{"compound": "P-phase NaNbO3", "space_group": "Pbcm, orthorhombic", "experimental value": "band gap = 3.4 eV (photoconductivity)", "method": "DFT-HSE06", "computed band-gap energy [eV]": 3.87}
{"compound": "ZnW2S7", "space_group": "C2, monoclinic", "method": "DFT-HSE06", "computed band-gap energy [eV]": 1.77}
{"compound": "TlCuRh2Se4", "space_group": "R3m, rhombohedral", "method": "DFT-HSE06", "computed band-gap energy [eV]": 0.11}
{"compound": "ScBeAlC2", "space_group": "P3m1", "method": "DFT-HSE06", "computed band-gap energy [eV]": 1.02}
{"compound": "NaBiO3", "space_group": "Cmcm", "experimental value": "NaBiO3 (R-3): band gap = 2.62 eV", "method": "DFT-HSE06", "computed band-gap energy [eV]": 1.85}
{"compound": "PbZnTeO6", "space_group": "P312, trigonal", "method": "DFT-HSE06", "computed band-gap energy [eV]": 0.82}
{"compound": "LaCd3P3", "space_group": "P63/mmc", "experimental value": "band gap = 0.73 eV (hexagonal ScAl3C3-type, powder, diffuse reflectance)", "method": "DFT-HSE06", "computed band-gap energy [eV]": 1.13}
{"compound": "ErCr4Al8", "space_group": "I4/mmm, tetragonal", "method": "DFT-r2SCAN", "remark": "4f levels left out", "computed band-gap energy [eV]": 0.00}
{"compound": "ErAuIn", "space_group": "P-62m, hexagonal", "method": "DFT-r2SCAN", "remark": "4f levels left out", "computed band-gap energy [eV]": 0.00}
{"compound": "LaSI", "space_group": "P4/nmm, tetragonal", "method": "r²SCAN+D4", "computed band-gap energy [eV]": 2.77}
{"compound": "Ga4Zr2SnO12", "space_group": "C2/m, monoclinic", "method": "DFT-HSE06", "computed band-gap energy [eV]": 4.38}
{"compound": "BaBeSi", "space_group": "P63/mmc, hexagonal", "method": "DFT-HSE06", "computed band-gap energy [eV]": 0.00}
{"compound": "Ac2AsBr2", "space_group": "P-3m1", "method": "vdW-DF3-opt2", "computed band-gap energy [eV]": 0.00}
{"compound": "Rb3BrCl2", "space_group": "P4/mmm, tetragonal", "method": "DD-r²SCANH with spin-orbit coupling", "computed band-gap energy [eV]": 7.49}
{"compound": "Li2Ca4O5", "space_group": "P-3m1", "method": "an optimally tuned hybrid", "computed band-gap energy [eV]": 6.75}
{"compound": "Ni3CdN", "space_group": "Pm-3m", "method": "DFT-PBE", "computed band-gap energy [eV]": 0.00}
{"compound": "Sr2InN", "space_group": "Pmma, orthorhombic", "method": "DFT-HSE06", "computed band-gap energy [eV]": 0.00}
{"compound": "ZnTeO4", "space_group": "P21/c", "method": "DFT-HSE06", "computed band-gap energy [eV]": 2.51}
{"compound": "Sc6TeO12", "space_group": "R-3, rhombohedral", "method": "DFT-HSE06", "computed band-gap energy [eV]": 5.41}
{"compound": "BaCa2Te3", "space_group": "I4/mmm", "method": "r²SCAN+rVV10", "computed band-gap energy [eV]": 1.83}
{"compound": "K3Cu3Se2S", "space_group": "Pmmn, orthorhombic", "method": "DFT-HSE06", "computed band-gap energy [eV]": 1.67}
{"compound": "PuCo3", "space_group": "C2/m, monoclinic", "method": "DFT-r2SCAN", "computed band-gap energy [eV]": 0.00}
{"compound": "Na4WO5", "space_group": "C2/c, monoclinic", "method": "DFT-r2SCAN", "computed band-gap energy [eV]": 4.39}
{"compound": "ferroelectric NaNO2", "experimental value": "optical gap = 3.14 eV (single crystal, 298 K, approximate, optical absorption edge)", "method": "DFT-HSE06", "computed band-gap energy [eV]": 4.40}
{"compound": "Hg2P2Se6", "space_group": "C2/c, monoclinic", "method": "HSE06+D3", "computed band-gap energy [eV]": 1.91}
{"compound": "cotunnite HfO2", "space_group": "Pnma", "experimental value": "HfO2 (amorphous): band gap = 5.7 eV (electron energy loss spectroscopy)", "method": "DFT-r2SCAN", "computed band-gap energy [eV]": 3.97}
{"compound": "CuI", "space_group": "Pbam", "experimental value": "CuI (cubic (Td)): band gap = 3.12 eV (single crystal, direct)", "method": "DFT-HSE06", "computed band-gap energy [eV]": 2.75}
{"compound": "PbTaF9", "space_group": "C2/c, monoclinic", "method": "DFT-HSE06", "computed band-gap energy [eV]": 2.75}
{"compound": "defect chalcopyrite HgGa2Se4", "experimental value": "band gap = 1.8 eV (powder, 295 K, diffuse reflectance)", "method": "DFT-HSE06", "computed band-gap energy [eV]": 1.77}
{"compound": "Li7O2I3", "space_group": "I4/mmm, tetragonal", "method": "r²SCAN+D4", "computed band-gap energy [eV]": 4.78}
{"compound": "Tl3PS4", "space_group": "I-43m", "experimental value": "Tl3PS4 (Pnma): band gap = 2.0 eV (from S K emission and absorption edges, error 0.2 eV, X-ray emission and absorption)", "method": "DFT-HSE06", "computed band-gap energy [eV]": 2.44}
{"compound": "RhTeCl", "space_group": "Pmmn, orthorhombic", "experimental value": "RhTeCl (Cm): band gap = 0.7 eV (295 K, transmission EELS onset)", "method": "vdW-DF-cx", "computed band-gap energy [eV]": 0.00}